NaBiTe2 (R-3m) by HSE06@PBE => calculated lowest direct band-gap energy E$_{dir}$ 1.799 eV
thortveitite-type In$_{2}$Ge$_{2}$O$_{7}$ (C2/m), external pressure of 5 GPa by HSE06@PBE => calculated lowest direct band-gap energy E$_{dir}$ 4.041 eV [measured: In2Ge2O7 (C2/m) at ambient pressure: band gap 4.43 eV]
ordered Ge$_{0.2}$Si$_{0.8}$ (R$\bar{3}$m) by DFT-PBE => calculated lowest direct band-gap energy E$_{dir}$ 1.201 eV
Zn$_{2}$CdS$_{2}$Se (I$\bar{4}$m2), under uniaxial strain of +2% in the [100] direction, other dimensions fixed by DFT-PBEsol => calculated lowest direct band-gap energy E$_{dir}$ 1.148 eV
HfSSe (Pm), (001)-plane biaxial strain: -1% by PBE0@PBE (remark: doubtful: the smearing may have much effect on the result) => calculated lowest direct band-gap energy E$_{dir}$ 1.662 eV
YKS$_{2}$ (R$\bar{3}$m), (0001)-plane biaxial strain: +1.5% by HSE06@PBE => calculated lowest direct band-gap energy E$_{dir}$ 4.195 eV
rock salt NaBr (Fm$\bar{3}$m), external pressure of 8 GPa by DFT-HSE06 => calculated lowest direct band-gap energy E$_{dir}$ 6.137 eV [measured: NaBr (Fm-3m) at ambient pressure: band gap 7.1 eV]
BN (P$\bar{6}$m2) by GW (G0W0 from PBE) => calculated lowest direct band-gap energy E$_{dir}$ 6.183 eV [measured: BN (hexagonal (layered), P63/mmc): smallest direct gap 6.42 eV (film, 300 K, photocurrent excitation spectroscopy)]
2H-WSe$_{2}$, +0.8% [1$\bar{1}$00] uniaxial strain by DFT-r2SCAN => calculated lowest direct band-gap energy E$_{dir}$ 1.645 eV [measured: unstrained WSe2 (P63/mmc): smallest direct gap 1.62 eV (spectroscopic ellipsometry)]
ordered Hf$_{0.5}$Zr$_{0.5}$S$_{2}$ (P2/m), ε$_{biax}$ = +2% in the (100) plane, all other strains zero by GW (G0W0 from PBE) => calculated lowest direct band-gap energy E$_{dir}$ 1.858 eV
TiAl$_{2}$SrO$_{6}$ (P4/mmm), with the lattice vectors of SrAl$_{2}$ZrO$_{6}$ by HSE03 => calculated lowest direct band-gap energy E$_{dir}$ 1.452 eV
Zn$_{2}$GeSiN$_{4}$ (P2$_{1}$) by vdW-DF-cx => calculated lowest direct band-gap energy E$_{dir}$ 2.882 eV
Ta$_{2}$HfMgO$_{8}$ (C2), under uniaxial strain of +1% in the [001] direction, other dimensions fixed by DFT-PBEsol => calculated lowest direct band-gap energy E$_{dir}$ 3.847 eV
YBe$_{2}$N$_{2}$Cl (P$\bar{6}$m2), (0001)-plane biaxial strain: -1.6% by GLLB-SC => calculated lowest direct band-gap energy E$_{dir}$ 2.870 eV
brannerite-type V$_{2}$ZnO$_{6}$, external pressure of 4 GPa by DFT-HSE06 => calculated lowest direct band-gap energy E$_{dir}$ 3.535 eV [measured: V2ZnO6 (C2/m) at ambient pressure: smallest direct gap 2.6 eV (powder, diffuse reflectance)]
SnSi$_{2}$O$_{6}$ (C2), ε$_{biax}$ = +2.4% in the (100) plane, all other strains zero by HSE06@PBE => calculated lowest direct band-gap energy E$_{dir}$ 5.375 eV
ordered W$_{0.5}$Mo$_{0.5}$O$_{3}$ (Amm2), external pressure of 3 GPa by DFT-PBE => calculated lowest direct band-gap energy E$_{dir}$ 1.395 eV
Zn4S3Se (Pm) by DFT (LDA) => calculated lowest direct band-gap energy E$_{dir}$ 1.540 eV
AgK$_{5}$S$_{3}$ (P$\bar{6}$2m), ε$_{biax}$ = +3% in the (0001) plane, all other strains zero by DFT-r2SCAN => calculated lowest direct band-gap energy E$_{dir}$ 1.513 eV
Ta$_{2}$O$_{5}$ (Cmmm), input structure in space group P2/m by DFT-PBEsol => calculated lowest direct band-gap energy E$_{dir}$ 2.769 eV [measured: Ta2O5 (Amm2): band gap 4.0 eV (powder, diffuse reflectance)]
galena (PbS) (Fm$\bar{3}$m), external pressure of 1 GPa by GW (G0W0 from PBE) => calculated lowest direct band-gap energy E$_{dir}$ 0.690 eV [measured: PbS (rocksalt, Fm-3m) at ambient pressure: smallest direct gap 0.41 eV (300 K)]
TiO$_{2}$ (Pca2$_{1}$), external pressure of 7.5 GPa by DFT-HSE06 => calculated lowest direct band-gap energy E$_{dir}$ 3.798 eV [measured: TiO2 (anatase, I41/amd) at ambient pressure: smallest direct gap 3.5 eV]
InTe (C2/m), +1.5% biaxial strain in the (001) plane by PBE+D3 (remark: doubtful: it relaxed to a cell whose proportions differ from the given one's by over 8%) => calculated lowest direct band-gap energy E$_{dir}$ 0.238 eV [measured: unstrained InTe (tetragonal TlSe-type, I4/mcm): band gap 0.4 eV (77 K, scanning tunnelling spectroscopy)]
layered perovskite TiSr$_{2}$O$_{4}$, external pressure of 8 GPa by GW (G0W0 from PBE) => calculated lowest direct band-gap energy E$_{dir}$ 4.062 eV